Computed values

| Compound | Symmetry | Case | experimental value | Functional | Remark | Calculated minimum direct band gap [eV] |
|---|---|---|---|---|---|---|
| 3R-MoS2 | No. 160 | 2D form, 1L | - | optB86b-vdW | - | 1.790 |
| ReSTe | F-43m | - | - | LDA | doubtful: the gap is so narrow that the bands may be crossed or inverted | 0.670 |
| Br2 Cl3 K5 | No. 12 | (100) facet, 19.9 Å thick film | - | HSE06@PBE | - | 5.115 |
| Sb2 Sr1 Zn2 | No. 164 | (11-20) facet, 9.0 Å thick film | bulk Sb2 Sr1 Zn2 (P-3m1): band gap 0.27 eV (polycrystal, thermal gap from the Seebeck maximum) | r²SCAN | - | 1.074 |
| alpha-quartz GeO2 | - | - | band gap 6.6 eV (hexagonal, quartz type) | HSE06@PBE | - | 5.117 |
| β-MgCl2 | No. 164 | 2D form, 1L | bulk MgCl2 (R-3m): band gap 7.5 eV (estimated from Cl K X-ray emission and absorption spectra) | PBE0 | - | 8.114 |
| Ge2 N2 O1 | No. 44 | (110) facet, 8.8 Å thick film | - | HSE06@PBE | - | 3.078 |
| Cu2 In1 O4 Sc1 | No. 12 | (010) facet, 6.4 Å thick film | - | HSE06 | - | 2.127 |
| ScSbSTe2 | Cm | sheet, 1 layer | - | LDA | - | 0.406 |
| Si3C2Ge | Imm2 | (100) surface, 6.5 Å film | - | LDA | - | 0.533 |
| Rb1 Sn3 | No. 194 | (0001) facet, 10.7 Å thick film | - | vdW-DF-cx | - | 0.391 |
| Ge1 O4 Si1 | No. 65 | - | - | HSE06@PBE | - | 4.900 |
| cubic BN | - | (110) facet, 3.8 Å thick film | BN (hexagonal layered, P63/mmc): smallest direct gap 6.36 eV (film, 300 K, photocurrent excitation spectroscopy) | MS2 | - | 1.047 |
| rock-salt PbTe | No. 225 | (001) facet, 12.9 Å thick film | bulk PbTe (rocksalt, Fm-3m): smallest direct gap 0.32 eV (300 K) | HSE06@PBE | - | 1.453 |
| TiSiO4 | Cmmm | (100) surface, 9.4 Å film | - | HSEsol | - | 2.101 |
| KNO3-IV | - | - | - | HSE06 | - | 4.907 |
| zinc-blende AlAs | - | (110) facet, 4.1 Å thick film | bulk AlAs (zincblende, F-43m): smallest direct gap 3.14 eV (300 K, transmission) | PBEsol | - | 2.065 |
| orthorhombic CsPbBr3 | - | (010) facet, 4.5 Å thick film | - | PBEsol | - | 3.812 |
| 1T-HfS2 | P-3m1 | - | - | HSE06@PBE | - | 2.901 |
| Al4 P3 Sb1 | No. 160 | - | - | r²SCAN | - | 1.108 |
| Ga2AlAs2Sb | I-4m2 | - | - | PBEsol | doubtful: the gap is so narrow that the bands may be crossed or inverted | 0.071 |
| Ga4 In1 P5 | No. 8 | (010) facet, 3.9 Å thick film | - | HSE06@PBE | - | 2.773 |
| Mg2 O3 Zn1 | No. 164 | - | - | HSE06 | - | 5.060 |
| Ge1 Sn1 | No. 156 | (11-20) facet, d_slab = 4.3 Å, hydrogen termination | - | LDA | - | 1.711 |